Simulation summary

## KCu3O2 (R3m)
r2SCAN results
mean atomic volume: 22.4 Å3/atom

## monoclinic Ba₂CaMoO₆ (C2/m, no. 12)
r2SCAN+U results
mass per unit volume: 5.70 g/cc
formation energy with respect to competing phases: -49 meV per atom

## tetragonal As₂BrLa₃O₇ (P4₂/mnm, no. 136)
r2SCAN results
calculated minimum direct energy gap: 3.51 eV

## L12 Al₃Nb
r2SCAN results
mass per unit volume: 4.60 g/cc
formation energy with respect to competing phases: 166 meV per atom
energy of cohesion: 4.62 eV/atom
Fermi-level density of states: 0.50 per eV per atom
experiment: Al3Nb (I4/mmm): density = 4.5 g/cm³

## tetragonal F₂OV (P4/nmm, no. 129), transition: Néel
r2SCAN+U fit to orders results
Weiss temperature θ from a fit to spin-configuration energies: -100 K
magnon bandwidth from energy mapping: 52 meV
magnon speed from a fit to the energies of magnetic configurations: 20.8 km s⁻¹

## triclinic KMoSe₂ (P1̄, no. 2)
r2SCAN results
net magnetic moment μ: 0.00 Bohr magnetons per atom

## Cu2GeO4 (P4/nmm)
r2SCAN results
mean atomic volume: 12.3 Å3/atom

## NaLaS2 (R-3m)
r2SCAN+rVV10 results
mean atomic volume: 25.6 Å3/atom

## cubic Be₂V (Fd3̄m, no. 227)
r2SCAN results
E_form: -0.24 eV/atom

## orthorhombic DyPt₂Si (Pnma, no. 62), species: O2, start: crystal
PBE results
negative of the reaction energy for O₂ uptake: 8.59 eV per molecule
O₂ mass uptake (step 1): 2.9 %

## triclinic AgAl₃S₅ (P1, no. 1), wavelength: 2090
at 2090 nm, r2SCAN carried to HSE06's gap by Miller's rule results
maximum phase-matched d_eff at 2090 nm: 4.68 pm/V
nonlinear optical figure of merit d²/n³ for phase matching at 2090 nm: 2.14 pm²/V²
Kurtz–Perry effective NLO coefficient dKP at a fundamental wavelength of 2090 nm: 4.43 pm/V
largest nonlinear optical coefficient d at 2090 nm with all waves polarised in the same direction: 7.24 pm/V

## tetragonal Mn₁₈O₂₀V (P4̄2m, no. 111)
r2SCAN+U results
net magnetic moment μ: 0.23 Bohr magnetons per atom

## orthorhombic BrF₂NaPb (Cmcm, no. 63)
r2SCAN+rVV10 results
mean atomic volume: 19.7 Å3/atom

## tetragonal Cl₆Cs₂HgPt (I4/mmm, no. 139)
r2SCAN results
E_form: -1.39 eV/atom

## Tl2Hg3S4 (P1)
an optimally tuned hybrid with spin-orbit coupling results
calculated bandgap: 1.37 eV
experiment: Tl2Hg3S4 (C2/c): optical gap = 2.05 eV (at an unstated temperature)

## tetragonal CuGaSe₄Sn (I4̄, no. 82)
r2SCAN+rVV10 results
mean atomic volume: 24.7 Å3/atom

## monoclinic CrO₅V₂ (Cc, no. 9)
r2SCAN results
maximum local magnetic moment: 2.32 μ_B
μ0M: 0.87 T
magnitude of the spin polarization at the Fermi level: 100 %
energetic preference for ferromagnetism over the lowest-lying alternative ordering: 13 meV per magnetic atom

## hexagonal Ba₃IrN₃Si₃ (P6₃/m, no. 176)
LDA results
mass per unit volume: 4.75 g/cc
Fermi-level density of states: 0.12 per eV per atom

## K2NiF4-type CrO₄Sr₂
r2SCAN+U results
mass per unit volume: 5.29 g/cc

## SrB2O3F2 (P63cm)
HSE06 results
net magnetic moment μ: 0.00 Bohr magnetons per atom

## cubic FeMg₆O₈ (Fm3̄m, no. 225)
r2SCAN+U results
mass per unit volume: 3.76 g/cc
formation energy with respect to competing phases: 19 meV per atom

## trigonal Au₃CsTe₂ (P3̄m1, no. 164)
r2SCAN+rVV10 results
net magnetic moment μ: 0.00 Bohr magnetons per atom

## Ge2SeS (P21/m)
HSE06 results
calculated bandgap: 1.54 eV
experiment: Ge2SeS (alloy, Pnma): band gap = 1.38 eV (polarised absorption and photoreflectance)

## rhombohedral Al₂B₂Rh₉Y₅ (R3̄m, no. 166)
r2SCAN results
shear modulus: 63 GPa
elastic modulus (E): 167 GPa